{"formula": "KHgBr3 (potassium mercury bromide)", "sg": "C2/c, #15", "xc": "HSE", "computed direct band gap [eV]": 2.64}
{"formula": "SrMn2Sb2 (strontium manganese antimonide)", "sg": "P-3m1, #164", "xc": "HSE", "computed direct band gap [eV]": 2.02}
{"formula": "β-TaON", "sg": "P21/c", "xc": "r²SCANh", "computed direct band gap [eV]": 3.30, "bandgap calculated with spin–orbit coupling (SOC) [eV]": 3.06, "ρ [g/cm3]": 11.02, "ΔE vs. competing phases [meV/atom]": -55, "experiment": "smallest direct gap = 2.67 eV (powder, optical), band gap = 2.5 eV (approximate value)"}
{"formula": "Mg2Cd2TeSe3", "sg": "C2", "xc": "HSE", "computed direct band gap [eV]": 2.34}
{"formula": "BaZn2O3", "sg": "Cmc21", "xc": "HSE", "computed direct band gap [eV]": 3.58}
{"formula": "MgCdSi2P4", "sg": "I-4", "xc": "HSE", "computed direct band gap [eV]": 2.11}
{"formula": "TcSi7O16", "sg": "P1, #1", "xc": "r²SCAN0", "computed direct band gap [eV]": 4.19, "ρ [g/cm3]": 2.48, "ΔE vs. competing phases [meV/atom]": 130}
{"formula": "Ba2CuO2Cl", "sg": "R-3m, #166", "xc": "HSE", "computed direct band gap [eV]": 3.89, "bandgap calculated with spin–orbit coupling (SOC) [eV]": 3.87}